First-principles data

compound  space group  case  experimental value  theory  remark  result
monoclinic AgTaO3 (silver tantalate)  No. 12  -  -  DFT-PBEsol  without LO-TO splitting  highest phonon wavenumber at q = 0 (without LO–TO splitting) 913 1/cm
orthorhombic B4PAsSb2  No. 38  -  -  r2SCANh  -  calculated minimum direct band gap 1.341 eV
orthorhombic Ta2ZrN3  No. 46  -  -  PET-OMat-S (machine-learned potential)  -  E_form -1.34 eV per atom
SrMgGaGe2  I-4m2  -  -  DFT-PBEsol  -  unit-cell edge length a 4.309 Å; cell parameter along the c axis 11.83 Å; mass per unit volume 4.944 g/cm^3; mean distance to the closest neighbouring atom 2.804 Å
cubic Ag7Pt  No. 225  fixed Rh7Pt cell  -  LDA+SOC  -  calculated E_gap 0.00 eV
monoclinic ordered Zr0.5Ti0.5S3  No. 6  -  -  rVV10  -  highest Γ-point phonon frequency of the simulation cell 533.7 1/cm; mixing energy relative to ZrS3 and TiS3 in the P21/m structure 14.62 meV atom⁻¹
monoclinic Sc2Cu2S2TeSe  No. 8  -  -  SCAN  -  calculated E_gap 0.66 eV
hexagonal HfZrSnC  No. 187  -  -  r2SCAN+SOC  -  DOS within ~0.2 eV of E_F 0.365 states/eV per atom
monoclinic CaIn4Bi2  No. 12  -  -  PET-MAD-S 1.6 (machine-learned potential)  -  average volume per atom 28.7 Å^3/atom
GaAlS3  Cc  +0.5% uniaxial strain along [001]  -  SOGGA11-X  -  calculated E_gap 5.26 eV
naquite (iron monosilicide)  -  (001) plane strained biaxially by +3%  unstrained FeSi (cubic FeSi (B20), P213): smallest direct gap = 0.07 eV (single crystal, 7 K, spectroscopic ellipsometry)  hybrid DFT (HSE06)  -  calculated minimum direct band gap 1.476 eV; strain energy 28.73 meV atom⁻¹; mean biaxial stress (tension positive) 13.96 GPa
tetragonal ordered Hg0.25Mg0.75O  No. 115  -  -  HSEsol+SOC  -  calculated minimum direct band gap 1.972 eV; hole eff. mass (directional harmonic avg.) 1.840 m_e
tetragonal Ca4ZnO5  No. 79  strained +1.8% in shear between [001] and [110]  -  MACE-MPA-0+D3(BJ) (machine-learned potential)  -  frequency of the lowest Γ-point optical mode (negative values denote imaginary frequencies) 115.7 1/cm
orthorhombic ZrSi2C3  No. 44  uniaxially strained by -1.5% along [010]  -  PET-OMAD-S (machine-learned potential)  -  frequency of the lowest Γ-point optical mode (negative values denote imaginary frequencies) 175.0 1/cm
MnB4  Pnnm  -  -  DFT (r2SCAN)  -  total magnetic moment per atom 0.13 μB/atom
Mg3Al2O6  R3m  -  -  MACE-MPA-0+D3(BJ) (machine-learned potential)  -  compression modulus 159 GPa